Benchmark for HgC4N2H4Br2 (C2/m)

Volume: calculated: r²SCAN+rVV10 14.08 Å³/atom; GGA-PBEsol 14.54 Å³/atom; r²SCAN+D4 14.34 Å³/atom | experiment: 14.24 Å³/atom (100 K, diffraction)